Simulation summary

| crystal | symmetry | system | functional | remark | mean atomic volume [Å³/atom] | experimental value |
|---|---|---|---|---|---|---|
| TiSnVS6 | P-31c | - | rev-vdW-DF2 | doubtful | 20 | - |
| GaBr2 | Cm | - | optB88-vdW | - | 34 | - |
| AgAlOSe | P4/nmm | - | rev-vdW-DF2 | - | 15 | - |
| Li3CeSb2 | P-3m1 | - | WC | - | 22 | - |
| AlO | Imm2 | -3% biaxial strain in the (010) plane | LAK | - | 14 | - |
| TlInCl6 | C2 | -2.4% biaxial strain in the (001) plane | HSE06+D3 | - | 28 | - |
| ZrGeO4 | Cmmm | - | r2SCAN | - | 11 | ZrGeO4 (I41/a): volume = 10.41 Å³/atom (diffraction) |
| Hf6SnBi2 | P-62m | - | HISS | - | 23 | - |
| C18H4F4N4S4 | P-1 | under an applied pressure of 3 GPa | HSE06+D3 | - | 11 | C18H4F4N4S4 (P-1) at ambient pressure: volume = 12.15 Å³/atom (93 K, diffraction) |
| YFeGa | P4/nmm | -2% biaxial strain in the (110) plane | r2SCAN | - | 18 | - |
| C4H9PO4Se | Pc | under an applied pressure of 2 GPa | r2SCAN+D3(BJ) | - | 10 | - |
| Bi2TeO6 | Cmce | -2% biaxial strain parallel to (100) | GAM | - | 14 | - |
| Ca4RhGa3 | Pmm2 | - | r2SCAN | - | 25 | - |
| V4S6TeSe | P1 | - | rev-vdW-DF2 | - | 18 | - |
| In5N2Sb3 | Imm2 | under an applied pressure of 1 GPa | r2SCAN | - | 23 | - |
| SrTiH4 | R-3m | under an applied pressure of 6 GPa | WC | - | 10 | - |
| A7 P | R-3m | -1% biaxial strain in the (0001) plane | rev-vdW-DF2 | - | 16 | unstrained P (Cmce): volume = 19.03 Å³/atom (293 K, diffraction) |
| GeSc2Te4 | I-4m2 | - | rev-vdW-DF2 | - | 29 | - |
| Ag2ZnSiTe4 | I-4 | - | PBEsol | - | 29 | - |
| β-NiAl | - | - | LAK | - | 12 | volume = 11.96 Å³/atom (diffraction) |
| Mn2GaS4 | Fd-3m | - | r2SCAN | not the ground state | 19 | - |
| Ta3WAs4 | Cc | - | PBEsol | - | 17 | - |
| DyCuNiGe2 | I-4m2 | - | MACE-MPA-0 (machine-learned potential) | - | 17 | - |
| Ta2W5 | C2/m | +3% biaxial strain parallel to (001) | CHGNet 0.3.0 (machine-learned potential) | - | 17 | - |
| cubic perovskite SrNbO3 | Pm-3m | - | r2SCAN | - | 13 | SrNbO3 (Pnma): volume = 13.07 Å³/atom (diffraction) |
| Pu2Co | P-62m | +1.2% biaxial strain parallel to (0001) | r2SCAN | doubtful: it relaxed to a cell whose proportions differ from the given one's by over 8% | 22 | - |
| Ba2SrMgTe4 | P2/m | - | HSE06 | - | 37 | - |
| PuPt | R-3m | - | MACE-MPA-0 (machine-learned potential) | not the ground state | 19 | - |
| Fe4Ni3 | I4/mmm | -1.2% uniaxial strain along [001] | PBEsol | - | 11 | - |
| AlAsSiS | P3m1 | - | rev-vdW-DF2 | - | 23 | - |
| ordered Mg0.5Zn0.5MoO4 | P2 | - | PBEsol | - | 11 | - |
| V5C3P2 | R-3m | - | PET-OMAD-S (machine-learned potential) | - | 10 | - |